DFT results

hcp Y (space group P63/mmc, no. 194) / MACE-MPA-0 (machine-learned potential) / volume: 32.4 Å³/atom [lab value: volume 33.18 Å³/atom (diffraction)]
PtNi2Ti (space group P4/mmm, no. 123), biaxial ε_∥ = +1.5%, (001) plane / rSCAN (remark: doubtful: the average over energy may be far from the value at the Fermi level itself, and can even change the other way) / density of states within about 0.2 eV of the Fermi level: 0.419 states/eV per atom
Sn4S4Se3Te (space group P3m1) / DFT (LDA) / volume: 23.7 Å³/atom
L12 SnPt3 (space group Pm-3m, no. 221) / DFT-PBEsol / density of states within about 0.2 eV of the Fermi level: 0.305 states/eV per atom / mean Fermi velocity: 3.077 10⁵ m/s
NiFe3 (space group R-3m, no. 166) / DFT-PBEsol / bulk modulus: 189 GPa
TiNbRu2Co2 (space group Imm2), +1.5% biaxial strain in the (010) plane / DFT-PBEsol / density of states within about 0.2 eV of the Fermi level: 1.239 states/eV per atom / energy relative to the unstrained cell: 7.382 meV/atom / mean in-plane stress, positive in tension: 5.748 GPa
Cs2RbFeF6 (space group I4/m), spins alternating (110) planes / DFT-PBEsol / volume: 19.3 Å³/atom
Sr2GeO2Se2 (space group C2/m) / DFT-r2SCAN / computed smallest direct gap: 2.072 eV
VCa2O4 (space group Pbam, no. 55), spin-paired calculation / r2SCAN+rVV10 (remark: doubtful: it includes the strain energy of another functional's geometry) / energy relative to the ferromagnetic start: 616.0 meV per V atom
Hf3ScC2S2 (space group P3m1, no. 156) / RPA@r2SCAN / formation energy: -1.51 eV/atom
AuCsTeSe2 (space group C2/c, no. 15) / DFT-HSE06 / electron effective mass: 0.27 m_e
CoTiGe (space group P-62m, no. 189) / DFT-PBEsol / transverse speed of sound in a polycrystal: 3.443 km/s / elastic Debye temperature: 483.5 K
Ni2Rh3Ba (space group P6/mmm, no. 191) / DFT-r2SCAN / volume: 16.7 Å³/atom
TiCuO3 (space group P-1, no. 2) / DFT-r2SCAN / magnetic moment: 0.00 μB/atom
Al2ZnGeN4 (space group Pm, no. 6) / DFT-r2SCAN / density: 4.715 g/cm³ / mean distance to the nearest neighbour: 1.868 Å / lattice constant a: 5.095 Å / lattice constant b: 3.118 Å / lattice constant c: 5.498 Å / β of the conventional cell: 90.02 °
ZnSrSSe (space group R3m, no. 160) / MACE-MPA-0 (machine-learned potential) / volume: 23.4 Å³/atom